DFT results

DFT-PBEsol run on AlWCo4 (space group F-43m) finished: atomic volume = 11.4 Å^3/atom
DFT-PBEsol run on rocksalt chromium nitride (remark: not the ground state) finished: atomic volume = 8.3 Å^3/atom; vs expt.: volume 8.92 Å³/atom (diffraction)
MACE-MPA-0 (machine-learned potential) run on Hf₂SnGeO₈ (space group Immm), -1.6% equibiaxial strain in (001) finished: atomic volume = 11.6 Å^3/atom
DFT (LDA) run on alpha-quartz germanium dioxide, +1.2% equibiaxial strain in (0001) finished: atomic volume = 13.2 Å^3/atom; vs expt.: unstrained GeO2 (P3121): volume 13.54 Å³/atom (298 K, diffraction)